DFT results

## WC-type vanadium nitride in P-6m2, +3% strain along [1-100], no Poisson relaxation
GFN1-xTB (tight binding) results
ΔE vs. the undeformed cell: 6.832 meV per atom
uniaxial stress (+ tensile, − compressive): 7.859 GPa

## HfWV2O8 (hafnium tungsten vanadium oxide) in Cmmm, (110)-layered antiferromagnetic order
LDA results
magnetic moment: 0.0 Bohr magnetons per atom

## Ta2NbSi6 (tantalum niobium silicide) in C222, +2.4% uniaxial deformation along [010]
LDA results
electronic density of states near the Fermi level (within about 0.2 eV): 0.342 states/eV per atom

## B2 CoGa in Pm-3m, -0.8% uniaxial strain along [111]
PET-MAD-S 1.6 (machine-learned potential) results
lowest zone-center optical phonon frequency (negative if imaginary): 242.0 1/cm

## W2MoCrN4 (tungsten molybdenum chromium nitride) in P-3m1
LDA results
remark: doubtful
lowest zone-center optical phonon frequency (negative if imaginary): 102.3 1/cm

## WSTe in P6_3mc
LDA results
cell volume per atom: 20 Å³/atom

## MgCd2S3 in P63mc
PBEsol results
cell volume per atom: 24 Å³/atom

## Ba2ZrPbO6 (barium zirconium lead oxide) in P4/mmm, -1.5% uniaxial deformation along [001]
PET-OMAD-S+D3(BJ) (machine-learned potential) results
cell volume per atom: 15 Å³/atom

## GeGaSbTe4, ultrathin sheet
PBEsol results
workfunction: 4.8 eV

## natrite (sodium carbonate), ε_biax = +3% in the (010) plane, all other strains zero
GLLB-SC results
remark: doubtful
hole effective mass (harmonic mean over directions): 3.857 m0

## SrCaZr2O6 (strontium calcium zirconium oxide) in Imm2, under 5 GPa pressure
rigid-ion Morse (force field) results
cell volume per atom: 13 Å³/atom

## HfO2 in Pca21
PBE results
energy per atom referenced to the P21/c structure: 26.61 meV per atom

## SrCaTi2O6 (strontium calcium titanium oxide) in Fm-3m
HSE06 results
calculated minimum direct band gap: 3.372 eV

## CaCu5-type lanthanum pentanickel in P6/mmm
PBEsol results
density: 8.751 g cm⁻³
⟨d_NN⟩: 2.490 Å
length of lattice vector a: 4.914 Å
unit-cell parameter c: 3.923 Å
mean first-shell distance at the Ni site: 2.433 Å
expt.: density = 8.3 g/cm³, a = 5.017, c = 3.987 Å (quoted from Buschow and van Mal)

## WMoS3Te in P3m1
PBE+D3(BJ) results
hole effective mass (harmonic mean over directions): 0.843 m0

## SnSi4Ge5 in I-4, +1% uniaxial strain along [001], other dimensions held
AM05 results
electron effective mass: 0.26 m0

## K2NiInF7 in Ima2
PBE+U results
maximum atom-resolved spin moment: 1.840 μB

## Pd2As (palladium arsenide) in Cmc2_1
SevenNet-0 (machine-learned potential) results
remark: doubtful: it relaxed to a cell whose proportions differ from the given one's by over 8%
cell volume per atom: 16 Å³/atom
expt.: volume = 14.98 Å³/atom (diffraction)

## CdZn4SSe4 in R3m
PBE results
hole effective mass (harmonic mean over directions): 0.311 m0
shear modulus (VRH average): 20.43 GPa
modulus of elasticity (Hill average): 54.62 GPa
elastic stiffness coefficient c11: 88.69 GPa
elastic stiffness coefficient c12: 41.06 GPa

## SnGeC2 in Cm, ε_biax = +1% in the (001) plane, all other strains zero
r2SCAN results
electron effective mass: 0.18 m0

## InGaSb2 (indium gallium antimonide) in P3m1
LDA results
lowest zone-center optical phonon frequency (negative if imaginary): 31.85 1/cm

## Pb2TiFeO6 in P4/mmm
PET-OMat-S (machine-learned potential) results
elastic stiffness coefficient c44: 87.42 GPa
Poisson's ratio ν_H in the Hill approximation: 0.285
aggregate compressional wave velocity V_P: 5.422 km/s
transverse wave speed c_T in a polycrystalline solid: 2.974 km/s
Debye temperature (elastic): 426.5 K

## CdMg2ZnS3Se in Cm
r2SCAN results
shortest bond length from S to its first coordination sphere: 2.364 Å
maximum first-shell S–neighbour separation r_max: 2.549 Å

## Ca2ScNbO6 in P4/mmm
GW (G0W0 from PBE) results
calculated energy band gap: 2.8 eV

## TaRuZn2 in Fm-3m
PBEsol results
remark: without LO-TO splitting
top zone-centre optical mode: 245 1/cm

## intermetallic PdAu in Pm-3m
PBE results
electronic density of states near the Fermi level (within about 0.2 eV): 0.689 states/eV per atom

## Hg3S2Se in P3m1, under 2 GPa pressure
LDA results
cell volume per atom: 25 Å³/atom

## hexagonal-diamond germanium in P6_3/mmc, (0001)-plane biaxial strain: +2.4%
GFN1-xTB (tight binding) results
cell volume per atom: 25 Å³/atom
expt.: unstrained Ge (Fd-3m): volume = 22.63 Å³/atom (diffraction)

## rhombohedral Bi in R-3m, +1.5% biaxial strain in the (0001) plane, other dimensions held
PBEsol results
remark: doubtful: the k-mesh, or the interpolation on it, may be too coarse
electronic density of states near the Fermi level (within about 0.2 eV): 0.046 states/eV per atom

## Ta3NbS10 in Cm
PBEsol results
formation energy: -0.6 eV per atom

## ZrSi3C2Ge2 in P3m1
r2SCAN results
remark: doubtful: it includes the strain energy of another functional's geometry
formation energy: 0.1 eV per atom

## wurtzite gallium antimonide
SevenNet-l3i5 (machine-learned potential) results
remark: without LO-TO splitting
top zone-centre optical mode: 176 1/cm
expt.: GaSb (F-43m): highest zone-centre phonon = 226 cm⁻¹ (by Raman scattering, on a bulk sample)